| Compound | Space group | Functional | Volume [Å³ per atom] | measured |
|---|---|---|---|---|
| NbNi$_2$ | Fd$\bar{3}$m | r2SCAN | 13 | - |
| rubidium tin bromide (RbSnBr$_3$) | Pnma | rev-vdW-DF2 | 34 | - |
| La$_4$As$_2$Br$_3$ | P$\bar{3}$m1 | optB86b-vdW | 31 | - |
| Bi$_5$AlGeO$_{12}$ | C2 | r2SCAN | 13 | - |
| ThMn$_2$Co$_3$ | P6/mmm | r2SCAN | 15 | - |
| TiVO$_4$ | C222$_1$ | r²SCAN+U | 11 | - |
| K$_2$Ag$_4$S$_3$ | C2/m | r2SCAN | 23 | volume 22.82 Å³/atom (diffraction) |
| CdIn$_2$Se$_2$S$_2$ | F$\bar{4}$3m | r2SCAN | 25 | - |